Computed values

At the G0W0 from r²SCAN (with r²SCAN's spin-orbit coupling added) level, SnTl$_{4}$S$_{4}$ (C2/m, no. 12) shows a calculated minimum direct band gap (G0W0+SOC) of 1.35 eV and a calculated ΔE$_{g}$ (direct minus fundamental, SOC-corrected G0W0) of 0.07 eV.
According to DFT-PBEsol, Zn$_{3}$Be$_{3}$P$_{4}$ (Pmm2, no. 25) has a formation energy of -0.18 eV/atom.
At the DFT-r2SCAN level, the Pd$_{14}$FeTh$_{5}$ (100) surface (C2/m, no. 12) shows an E$_{surf}$ of 1.35 J/m^2.
According to DFT-r2SCAN, BiSbS (C2/m) has a crystal density of 6.86 g/cm^3, an E$_{compound}$ − E$_{competing}$ phases of 24 meV/atom, a cohesion energy of 2.81 eV/atom and a DOS at E$_{F}$ of 0.11 per eV per atom.
According to DFT-r2SCAN, BaCu3PSe5 (P-1) has a crystal density of 5.18 g/cm^3, an E$_{compound}$ − E$_{competing}$ phases of 132 meV/atom and a cohesion energy of 3.54 eV/atom.
At the DFT-r2SCAN level, Be$_{8}$Co$_{2}$MgSi (I-42d, no. 122) shows a net magnetic moment μ of 0.00 μB/atom.
At the DFT-r2SCAN level, the (021) surface of TaRe4C5 (Amm2) shows an E$_{surf}$ of 3.44 J/m^2.
According to DFT-r2SCAN, TiNi (nickel titanium) (Pnma, no. 62) has an atomic volume of 13.4 Å³/atom. Measurements on TiNi (P21/m) find a volume of 13.64 Å³/atom (diffraction).
At the DFT-r2SCAN level, CsClO4 (I-4) shows a crystal density of 3.36 g/cm^3, an E$_{compound}$ − E$_{competing}$ phases of 45 meV/atom and a cohesion energy of 2.95 eV/atom. Measurements on CsClO4 (H0_2, Pnma) find a density of 3.327 g/cm³.
At the DFT-r2SCAN level, Ca2Al5F19 (P21/m) shows a formation energy of -3.93 eV/atom.
At the DFT-r2SCAN level, ScCa$_{3}$ (P-3, no. 147) shows a crystal density of 1.79 g/cm^3, an E$_{compound}$ − E$_{competing}$ phases of 19 meV/atom, a cohesion energy of 2.55 eV/atom and a DOS at E$_{F}$ of 0.66 per eV per atom.
According to r²SCAN+rVV10, ordered ZnSn$_{0.5}$Si$_{0.5}$N$_{2}$ (P2$_{1}$/c, no. 14) has an atomic volume of 12.0 Å³/atom.
According to r²SCAN+U, the (110) surface of CuFeO$_{2}$ (cuprous ferrite) (P4$_{1}$2$_{1}$2, no. 92) has an E$_{surf}$ of 0.73 J/m^2.
At the the RPA on formation and cohesion (on r²SCAN's orbitals) level, AlRh3O6 (R3) shows an E$_{f}$ (RPA) of -1.42 eV/atom and an E$_{coh}$ (RPA) of 4.91 eV/atom.
At the DFT-r2SCAN level, the Co$_{2}$MnTa (211) surface (Fm-3m, no. 225) shows an E$_{surf}$ of 3.02 J/m^2.
According to DFT-r2SCAN, MoBeCs$_{2}$O$_{4}$ (F-43m, no. 216) has a highest magnetic moment on any atom of 0.91 μB, a magnetization of 0.00 T and a FM stabilisation energy against the most favourable competing order of -7 meV per magnetic atom.